Task: estimate the DFT-r2SCAN result for Hg4SeSTe2 (C2).
Answer: mean atomic volume 31.5 Å³ per atom

Q: What does DFT-PBEsol give for La8PtAu2 (C2/m)?
A: The mean atomic volume is 28.9 Å³ per atom.

Q: What does SevenNet-l3i5 (machine-learned potential) give for CsKAg2F6 (I422) (remark: doubtful)?
A: The mean atomic volume is 17.6 Å³ per atom.

Task: estimate the DFT-r2SCAN result for Hf2TiGa2 (P4/mbm).
Answer: mean atomic volume 18.4 Å³ per atom

Task: estimate the SevenNet-l3i5+D3(BJ) (machine-learned potential) result for LaAlNb2O8 (P2).
Answer: mean atomic volume 12.2 Å³ per atom

Q: What does DFT-r2SCAN give for Cu3AgGe2S6 (P1)?
A: The mean atomic volume is 19.2 Å³ per atom.

Q: What does DFT-HSE06 give for Nb4RuRhAl6 (P-3m1)?
A: The mean atomic volume is 15.3 Å³ per atom.

Q: What does DFT-PBEsol give for Sn2Ge8S2Te7Se (Pm)?
A: The mean atomic volume is 25.2 Å³ per atom.

Q: What does r2SCAN+D4 give for CuSi2P3 (Cm)?
A: The mean atomic volume is 17.7 Å³ per atom.

Q: What does MACE-MPA-0 (machine-learned potential) give for Ti2RhN (R-3m)?
A: The mean atomic volume is 12.5 Å³ per atom.

Q: What does DFT-HSE06 give for SnGeSi5C (I-4)?
A: The mean atomic volume is 18.5 Å³ per atom.

Q: What does PET-OMat-S+D3(BJ) (machine-learned potential) give for YHBrI (P6_3mc)?
A: The mean atomic volume is 23.7 Å³ per atom.

Q: What does DFT-r2SCAN give for FePd3Cu (Cmcm)?
A: The mean atomic volume is 13.8 Å³ per atom.

Q: What does PET-MAD-S 1.6 (machine-learned potential) give for rock-salt InP (Fm-3m)?
A: The mean atomic volume is 20.7 Å³ per atom.
Experimentally, InP (F-43m) has a volume of 25.41 Å³/atom (diffraction).

Task: estimate the SOGGA11 result for Ba6Se3S2 (C2).
Answer: mean atomic volume 38.7 Å³ per atom

Q: What does DFT-r2SCAN give for Ti4Au4Al3Tl (P-43m)?
A: The mean atomic volume is 19.3 Å³ per atom.